Calculated properties

compound & space group & case & method & remark & result & experiment \\
\hline
YInN$_2$ (yttrium indium nitride) & P4/nmm, #129 & (001) in-plane biaxial strain of +0.75% & HSE06@PBE & - & calculated minimum direct band gap 1.920 eV & - \\
CuAu-ordered Ga$_{0.5}$Al$_{0.5}$N & - & - & DFT-PBE & - & ΔE (vs. Pm phase) 9.35 meV per atom & - \\
NiV2 & Fm-3m & - & DFT-PBEsol & - & ΔE$_f$ 0.5 eV atom⁻¹ & - \\
cupric oxide & Cmce, #64 & - & rVV10 & - & mean density of states in a window of roughly ±0.4 eV centred on E$_F$ 0.733 states/eV per atom & - \\
Ti4AlInN2 & P-6m2 & - & DFT-PBEsol & - & ΔE$_f$ -1.3 eV atom⁻¹ & - \\
rock-salt VC & Fm-3m & +0.8% biaxial strain in the (001) plane & GFN1-xTB (tight binding) & without LO-TO splitting & maximum zone-center phonon frequency (no LO-TO splitting) 449 cm-1 & - \\
Br$_2$CuFV & P2/m, #10 & - & DFT-r2SCAN & - & average volume per atom 20 Å³/atom & - \\
SSeW & P$\bar{6}$m2, #187 & ordering with P$\bar{6}$m2 symmetry, 5% of pairs unlike & DFT-PBE & - & calculated minimum direct band gap 1.537 eV & SSeW (alloy, P63/mmc): optical gap = 1.77 eV (1 layer, micro-photoluminescence peak) \\
NbS$_4$Sb & P$\bar{6}$m2, #187 & - & rVV10 & - & elastic constant C$_{33}$ 45.29 GPa; elastic constant C$_{44}$ 3.12 GPa & - \\
Pd-Cu-Sn compound PdCuSn$_8$ & C222, #21 & uniaxial strain ε = +2.4% along [100] & r2SCAN+rVV10 & - & calculated energy gap 0.0 eV & - \\
Mn-Fe-Ni compound MnFeNi$_2$ & I$\bar{4}$m2, #119 & (001) biaxial strain, ε$_∥$ = +3.6%, ε$_⊥$ = 0 & DFT-PBEsol & not the ground state & calculated energy gap 0.0 eV & - \\
CO$_4$Sn & I$\bar{4}$, #82 & (001) in-plane biaxial strain of +1.2% & PET-OMAD-S (machine-learned potential) & - & E(ε) − E(0) 0.472 meV per atom; mean biaxial stress (tension positive) 0.548 GPa & - \\